First-principles data

calcium titanate-type magnesium aluminate, sodium at the aluminum position, 1/12 substitution by r²SCAN → calculated widest gap near the Fermi level 5.719 eV, calculated gap between filled and empty levels 0.020 eV
rhombohedral scandium indium aluminum nitride (Sc4In3AlN8) (space group R3m), neutral scandium-site vacancy (site 2 of 4), supercell of 48 atoms by HSE → calculated widest gap near the Fermi level 2.124 eV, calculated gap between filled and empty levels 0.000 eV, net spin moment of the cell 3 μB, largest spin moment on one atom 0.534 μB
CsBaIrH6 (space group F-43m), Pd substituting for Ir, 1 in 8 by HSE → calculated widest gap near the Fermi level 3.094 eV, net spin moment of the cell 1 μB, largest spin moment on one atom 0.192 μB
Cd5Hg3S4Se4 (space group R3m) by HSE → calculated widest gap near the Fermi level 0.669 eV, calculated gap between filled and empty levels 0.669 eV
triclinic selenium monosulfide (space group P1) by SCAN0 → calculated widest gap near the Fermi level 2.740 eV, calculated gap between filled and empty levels 2.740 eV
NiF2 (space group Cmmm), Fe substituting for Ni, 1 in 8 by GGA-PBEsol (remark: doubtful: it relaxed to a cell whose proportions differ from the given one's by over 8%) → calculated widest gap near the Fermi level 1.021 eV, calculated gap between filled and empty levels 0.000 eV; vs observed: undoped NiF2 (P42/mnm): band gap = 9.0 eV
orthorhombic ZnGeN2 (space group Pna21), Be substituting for Zn, 1 in 8 by HSE → calculated widest gap near the Fermi level 3.401 eV, calculated gap between filled and empty levels 3.401 eV; vs observed: undoped ZnGeN2 (beta-NaFeO2-type orthorhombic, Pna21): band gap = 3.4 eV (powder, UV-vis diffuse reflectance)
monoclinic BaH2O7Br2 (space group C2/c) by HISS → calculated widest gap near the Fermi level 7.204 eV, calculated gap between filled and empty levels 7.204 eV
monoclinic copper iridium sulfide (CuIrS2) (space group P21/m) by DD-r2SCANH → calculated widest gap near the Fermi level 1.624 eV, calculated gap between filled and empty levels 1.624 eV
Sb2Se2Te (space group R3m), S substituting for Te, 1 in 7 by HSE06+D3(BJ) → calculated widest gap near the Fermi level 0.375 eV, calculated gap between filled and empty levels 0.375 eV
ZrSn3S8 (space group P3m1) by vdW-DF-C09 → calculated widest gap near the Fermi level 0.982 eV, calculated gap between filled and empty levels 0.982 eV
monoclinic AlGa7N6P2 (space group Pm), neutral phosphorus-site vacancy (next to 4 Ga), supercell of 32 atoms by DFT-LDA → calculated widest gap near the Fermi level 0.946 eV, calculated gap between filled and empty levels 0.000 eV